Simulation summary

At the DFT-PBEsol level, Ta2ZnC (space group P-3m1, no. 164) shows a V/N of 14.0 Å³/atom.
At the r2SCAN+rVV10 level, Na2Er2Hg3 (space group I4/mmm, no. 139) shows a formation energy per atom of -0.40 eV atom⁻¹.
According to DFT-PBEsol, RbY3HfZrO9 (space group P21/m, no. 11) has a theoretical band gap Eg of 3.61 eV.
At the r2SCAN+rVV10 level, Y2Bi4O8Te (space group I4/mmm, no. 139) shows a theoretical Eg^dir of 0.94 eV.
According to r2SCAN+U+rVV10, CuMgSe4O10 (space group P-1, no. 2) has an elastic shear modulus of 20 GPa and an E of 49 GPa.
According to r2SCAN+rVV10, arsenic (space group P-3m1, no. 164) has a density of 4.93 g/cm³, an E_coh per atom of 3.06 eV atom⁻¹ and a density of states at the Fermi level of 0.107 per eV per atom. In experiments on As (R-3m), the cohesive energy is 302.5 kJ/mol (enthalpy of atomisation). In experiments on As (grey, trigonal, R-3m), the density is 5.73 g/cm³ (298 K).
At the r2SCAN+rVV10 level, Ag4Co3ReTe16 (space group P-1, no. 2) shows a formation energy per atom of -0.08 eV atom⁻¹.
According to DFT-PBEsol, β-tungsten monoboride has a density of 15.75 g/cm³ and a density of states at the Fermi level of 0.41 per eV per atom. In experiments on it, the density is 16 g/cm³ (β).
According to vdW-DF-cx, CsCaNdTe3 (space group Pmmn) has a formation energy per atom of -1.49 eV atom⁻¹.
At the DFT-r2SCAN level, KCuU2V2O12 (space group Pc) shows a theoretical band gap Eg of 0.71 eV.
According to DFT (LDA), Zr2Mo3C5 (space group P-6m2, no. 187) has a net spin moment of 0.00 μ_B/atom.
According to DFT-r2SCAN, K2NaTlSn2O6 (space group Cm, no. 8) has a V/N of 14.9 Å³/atom.
At the DFT-r2SCAN level, the (211) surface of Ir2FeGa (space group Fm-3m) shows a WF of 4.64 eV.
At the DFT-r2SCAN level, Co15Ga16Sn (space group Fm-3m) shows a density of 8.99 g/cm³, a decomposition energy (negative if stable) of 103 meV atom⁻¹, an E_coh per atom of 3.82 eV atom⁻¹ and a density of states at the Fermi level of 0.30 per eV per atom.
According to r2SCAN+rVV10, Sr2BiI (space group R-3m, no. 166) has a V/N of 40.3 Å³/atom.
At the GW (G0W0@r2SCAN) level, Sc2Al2C3 (space group R-3m, no. 166) (start: r²SCAN) shows a theoretical band gap Eg of 0.65 eV.
According to DFT-r2SCAN, Zr2GaC (space group P63/mmc) has an elastic shear modulus of 95 GPa and an E of 231 GPa.
According to DFT-r2SCAN, EuIr4B4 (space group P42/n, no. 86) has a V/N of 12.9 Å³/atom. When it is measured, the volume is 12.84 Å³/atom (diffraction).
According to DFT-HSE06, K5GdO4 (space group Pmmn, no. 59) has a theoretical Eg^dir of 3.46 eV and a theoretical electronic band gap Eg with SOC included of 3.44 eV.
At the the study of a defect (r2SCAN+rVV10, against HSE06's band edges) level, substitutional phosphorus on the sulfur site in dipotassium monosulfide (space group Amm2, no. 38) shows a dopant formation energy at mid-gap of 0.94 eV.
According to r2SCAN+rVV10, La5Cu3GaSi4BrF (space group R-3m, no. 166) has a formation energy per atom of -1.19 eV atom⁻¹.
According to DFT-PBEsol, TiNi5Pt5ZnAl8 (space group I-4m2) has a V/N of 13.2 Å³/atom.
At the DFT-r2SCAN level, Mg2Cr8Ir4Pd9Ag (space group P4/mmm, no. 123) shows a decomposition energy (negative if stable) of -1 meV atom⁻¹ and a density of states at the Fermi level of 0.47 per eV per atom.
At the DFT-r2SCAN level, Ta3OsSi3 (space group Cmcm) shows a net spin moment of 0.00 μ_B/atom.
According to DFT-PBEsol, ordered Ta0.5Nb0.5Re (space group Fm-3m, no. 225) has a net spin moment of 0.00 μ_B/atom.
At the r2SCAN+rVV10 level, KCa7GaSn6Te7O42 (space group P1, no. 1) shows a V/N of 13.5 Å³/atom.
At the r2SCAN+rVV10 level, ZrVBi (space group I4/mmm) shows a V/N of 21.6 Å³/atom.
At the DFT-r2SCAN level, YCo3Ga2 (space group Cmmm) shows a V/N of 15.0 Å³/atom. As measured, YCo3Ga2 (P6/mmm) has a volume of 15.18 Å³/atom (diffraction).
According to DFT-r2SCAN, the neutral oxygen vacancy in M-yttrium orthoniobate has a total magnetic moment change ΔM upon vacancy formation of 0.00 μ_B.
According to DFT-r2SCAN, MgZr3N4 (space group I4/mmm, no. 139) has a density of 6.30 g/cm³, a decomposition energy (negative if stable) of 14 meV atom⁻¹, an E_coh per atom of 6.54 eV atom⁻¹ and a density of states at the Fermi level of 0.22 per eV per atom.
According to DFT-PBEsol, CoNi2OsRhIr2Pt3 (space group P4mm, no. 99) has a V/N of 13.2 Å³/atom.
According to DFT-r2SCAN, the (110) surface of Ba4Al6O12Te (space group I-43m) has an ionization energy of 4.15 eV.